Calculated properties

When the LaSi2NbO8 (100) surface [I-4m2, #119] (10.3 Å film) is calculated with DFT (PBEsol), the ionization potential is 6.97 eV.
When the (100) facet of zinc metasilicate (ZnSiO3) [C2/m, #12] (17.6 Å film) is calculated with DFT (PBEsol), the ionization potential is 6.32 eV.
When a (0001)-oriented slab of silica (SiO2) (about 7 Å thick) is calculated with DFT (PBE), the ionization potential is 8.45 eV.
We ran DFT-LDA on a 2D form of ordered Sb2Se1.5Te1.5 [Cm, #8] (1 layer) (remark: doubtful) and found that its ionization potential is 5.71 eV.
When the (0001) facet of yttrium oxide (Y2O3) [R-3c, #167] (7.5 Å film) is calculated with DFT (PBEsol), the ionization potential is 4.24 eV.
We ran DFT-LDA on a sheet of InGaSe2 [P63mc] (3 layers) (remark: doubtful) and found that its ionization potential is 5.82 eV.
When the (100) surface of InAlO3 [C2/m] (18.9 Å film) is calculated with DFT (PBE), the ionization potential is 6.68 eV.
When the ordered Ga0.5Al0.5P (11-20) surface [P3m1, #156] (7.8 Å film) is calculated with PBE+D3(BJ), the ionization potential is 5.72 eV.
When the HfSnO4 (001) surface [P21/c, #14] (5.4 Å film) is calculated with DFT (PBEsol), the ionization potential is 6.89 eV.
When a (11-20)-oriented slab of ordered GaAs0.5Sb0.5 (about 8 Å thick ({110} on the underlying cubic axes), with P for the outermost As) is calculated with DFT-LDA, the ionization potential is 5.02 eV.
When the (010) facet of arsenopyrite (iron arsenic sulfide) (5.6 Å film) is calculated with hybrid DFT (HSE06) (remark: doubtful), the ionization potential is 5.14 eV.
We ran r2SCAN+D3(BJ) on a 2D form of BiSbSTe2 [R3m, #160] (1 layer) (remark: doubtful) and found that its ionization potential is 5.27 eV.
When a (11-20)-oriented slab of SrCd2Sb2 (about 9 Å thick, with P for the outermost Sb) is calculated with PBE+D3(BJ), the ionization potential is 3.61 eV.
We ran DFT (PBE) on the Pb6S5Se (110) surface [P2/m, #10] (11.1 Å film) and found that its ionization potential is 4.87 eV.
When the cuprite-type silver oxide (111) surface (13.6 Å film) is calculated with DFT (PBEsol), the ionization potential is 4.94 eV.
We ran DFT (r2SCAN) on the (11-20) surface of α-GeTe [R3m] (12.7 Å film) and found that its ionization potential is 4.90 eV.
When the (101) facet of argutite (germanium dioxide) (12.1 Å film) is calculated with DFT (PBE), the ionization potential is 7.24 eV.
We ran rVV10 on a 2D form of CdSn5O6 [Pmm2, #25] (2 layers) (remark: doubtful) and found that its ionization potential is 4.05 eV.
We ran DFT-LDA on a 2D form of Ga6SeS5 (remark: doubtful) and found that its ionization potential is 6.39 eV.
When the SnSi2 (010) surface [Imm2, #44] (6.1 Å film, hydrogen-capped) is calculated with DFT (r2SCAN), the ionization potential is 4.96 eV.
When a 2D form of Hf4P2SeS3Cl2 is calculated with r2SCAN+rVV10 (remark: doubtful), the ionization potential is 5.54 eV.
When the zinc-blende indium phosphide (110) surface [F-43m, #216] (12.6 Å film) is calculated with HSE06@PBE, the ionization potential is 5.57 eV. Experiment gives it an ionisation energy of 5.85 eV ((110) face, photoemission).
When a 2D form of ordered InTe0.5Se0.5 [Cm, #8] (1 layer) is calculated with rev-vdW-DF2, the ionization potential is 5.85 eV.
We ran HSE06@PBE on the HfSiC2 (11-20) surface [P3m1, #156] (5.0 Å film) and found that its ionization potential is 3.98 eV.
When a sheet of W3Te4S2 is calculated with DFT (PBEsol), the ionization potential is 4.91 eV.
When the orthorhombic cesium lead bromide (010) surface (6.8 Å film) is calculated with DFT (PBEsol), the ionization potential is 5.87 eV. Measurements on CsPbBr3 (Pnma) find an ionisation energy of 5.8 eV (film).
We ran DFT (PBEsol) on the (010) surface of KScBr4 [Cmmm] (5.3 Å film) and found that its ionization potential is 6.28 eV.
We ran DFT (PBE) on the (100) surface of monoclinic GaAlO3 [C2/m] (17.5 Å film) and found that its ionization potential is 6.82 eV.
When a 2D form of Zn2PBr [P3m1, #156] (4 layers) is calculated with hybrid DFT (HSE06) (remark: doubtful), the ionization potential is 4.26 eV.
We ran DFT (PBE) on the (110) surface of InN [F-43m] (3.5 Å film) and found that its ionization potential is 5.40 eV.
We ran PBE+D3(BJ) on a 2D form of δ-gallium selenide [P63mc, #186] (1 layer) and found that its ionization potential is 5.87 eV. Experimentally, GaSe (phase not stated) has an ionisation energy of 5.4 eV.
We ran SCAN on the rock-salt ytterbium monosulfide (001) surface [Fm-3m, #225] (14.1 Å film) (remark: 4f levels left out) and found that its ionization potential is 5.24 eV.